Computed values

GGA-PBEsol predicts that intermetallic Ag₇Au₂Cu₆ (space group R3) has an average DOS within approximately ±0.4 eV of the Fermi level of 0.304 states/eV per atom and a ΔH_mix relative to Au₃Cu₂ (P-3m1) and Ag₃Cu₂ (P-3m1) of -13.39 meV/atom.

BLYP gives Ag2V2TiS6 (space group C2/m) an average DOS within approximately ±0.4 eV of the Fermi level of 0.550 states/eV per atom.

HSE predicts that the (11-20) β-Po surface (11.9 Å film) (remark: doubtful) has a workfunction of 4.55 eV.

PBEsol+D3(BJ) predicts that the (100) intermetallic LiSrBi surface (space group P4/nmm) (12.0 Å film) has an ionization potential (IP) of 3.45 eV.

DFT-LDA predicts that hexagonal BN has a V/N of 8.6 Å3/atom. In the lab, it shows a volume of 9.04 Å³/atom (diffraction).

HSE gives a thin film exposing the (001) face of intermetallic ScGaAl (about 8 Å thick (on the ordered crystal's own axes), with Ge for the outermost Ga) a computed Eg of 0.00 eV.

DFT-LDA predicts that the (010) facet of potassium sodium palladium sulfide KNaPdS₂ (space group Cmc2₁) (22.0 Å film) has a computed Eg of 0.20 eV.

HSE gives the (010) surface of Mg2ZrIr3 (space group Cmmm) (13.4 Å film) an average DOS within approximately ±0.2 eV of the Fermi level of 0.352 states/eV per atom.

BLYP gives the (10-10) intermetallic Ca₂MgRh₃ surface (space group P6₃/mmc) (14.2 Å film) an average DOS within approximately ±0.2 eV of the Fermi level of 0.831 states/eV per atom.

HSE12s predicts that substitutional Hf on the Ti site in L12 TiIr₃ (space group Pm-3m) (1 in 8) has an average DOS within approximately ±0.4 eV of the Fermi level of 0.522 states/eV per atom.

r2SCAN+D3(BJ) predicts that the niobium silver tin carbide Nb₄AgSnC₂ (space group P-6m2) has an average DOS within approximately ±0.2 eV of the Fermi level of 0.525 states/eV per atom.

GGA-PBEsol predicts that substitutional Sb on the Hg site in mercury telluride HgTe (space group F-43m) (6.25% Sb) has a computed HOMO-LUMO gap of 0.000 eV.

GAM predicts that the (110) surface of LiCdBO3 (space group P-1) (4.4 Å film) has an ionization potential (IP) of 5.31 eV.

HSE gives FeIrB (space group Fdd2) (remark: doubtful: it includes the strain energy of another functional's geometry) a formation energy per atom of -0.27 eV/atom.

r²SCAN gives intermetallic Ti₂PtAl₃ (space group P6₃/mmc) a computed Eg of 0.00 eV.

r²SCAN predicts that Ba2AgB2S6 (space group C2/m) has a reflectivity R(λ = 589 nm) of 10.50 %, a n(589 nm) of 1.934, an Im(ñ) at 589 nm of 0.188, a n(193 nm) of 2.318 and an Im(ñ) at 193 nm of 1.289.

HSE gives the (11-20) facet of vanadium molybdenum carbide VMoC (space group P3m1) (5.9 Å film) a workfunction of 3.86 eV.

r²SCAN gives substitutional Br on the Te site (site 3 of 3) in gold gallium telluride Au₂GaTe₃ (space group Cc) (1 in 18) an average DOS within approximately ±0.4 eV of the Fermi level of 0.349 states/eV per atom.

r²SCAN predicts that CdZn₃S₃Te (space group Imm2) has a V/N of 23.1 Å3/atom.

r²SCAN predicts that intermetallic Sr₄AgAu₃Bi₄ (space group P-43m) has a formation energy per atom of -0.76 eV/atom.

HSE predicts that Pt₄SSe₆Te (space group P1) has an average DOS within approximately ±0.4 eV of the Fermi level of 0.142 states/eV per atom.

HISS gives the (10-10) surface of Zr3RhGa5 (space group P-62m) (11.4 Å film) (remark: doubtful: it includes the strain energy of another functional's geometry) a specific surface energy of 1.63 J m-2.

OFR2 predicts that neutral N in an interstitial position in Zr₂Ta₄C₅Si (space group Pm) (24-atom cell) has an average DOS within approximately ±0.4 eV of the Fermi level of 0.320 states/eV per atom.

GGA-PBEsol predicts that the calcium copper manganese arsenide Ca₃Cu₂Mn₂As₄ (space group P-3m1) has an average DOS within approximately ±0.4 eV of the Fermi level of 0.321 states/eV per atom and a largest local spin magnetic moment μ_spin of 3.409 μ_B.

DFT-LDA predicts that substitutional As on the Se site (next to 1 In) in yttrium indium selenide YInSe₃ (space group R3m) (1 in 21) (remark: doubtful: it includes the strain energy of another functional's geometry) has a substitution energy E_sub of 2.17 eV.

HSE predicts that the (101) facet of hafnium titanium silicide HfTi₂Si₂ (space group P4/mbm) (10.5 Å film) has a computed Eg of 0.00 eV.

r²SCAN predicts that intermetallic Ta₂Mo₅ (space group R-3m) has a computed Eg of 0.00 eV.

r2SCANh gives substitutional Fe on the Hf site in tetragonal HfO₂ (1 in 16) a computed largest energy gap near the Fermi level of 1.853 eV, a computed HOMO-LUMO gap of 1.853 eV, a total spin moment per cell of 4 μ_B and a largest local spin magnetic moment μ_spin of 3.354 μ_B. Measurements on undoped HfO2 (phase not stated) find a band gap of 5.8 eV (approximate).

r2SCAN+D3(BJ) gives the (11-20) surface of SrPtPoO6 (space group P312) (8.1 Å film) a CBM depth below vacuum of 5.65 eV.

PET-OMat-S+D3(BJ) (machine-learned potential) predicts that the (110) In₂GeTe surface (space group I-42d) (4.5 Å film) has a specific surface energy of 0.45 J m-2.

HSE predicts that LaRh2Si2 (space group Fmmm) has a computed Eg of 0.00 eV.

PET-OMat-S (machine-learned potential) predicts that a neutral Pt monovacancy (site 2 of 2) in intermetallic Pt₆PdNi₈ (space group C2/m) (30-atom cell, from the pure elements) has a formation enthalpy of 1.44 eV.